Calculated properties

1. MgWSe4 [C2/c]: rVV10 average volume per atom 25.5 Å^3/atom
2. NiTi2 [No. 139], (001) in-plane biaxial strain of +2.4%: HISS average volume per atom 14.5 Å^3/atom; vs observed: unstrained NiTi2 (Fd-3m): volume 14.94 Å³/atom (diffraction)
3. C2CdSiZr4 [No. 187]: HSE average DOS within approximately ±0.2 eV of the Fermi level 0.299 states/eV per atom
4. CdMg2O4Zn [No. 115]: r²SCAN length of lattice vector a 3.307 Å, c-axis lattice parameter 9.373 Å, crystal density 4.705 g/cm3, mean nearest-neighbour distance 2.002 Å, shortest O–neighbor distance in the first coordination shell 1.973 Å, longest O bond length in the first coordination shell 2.187 Å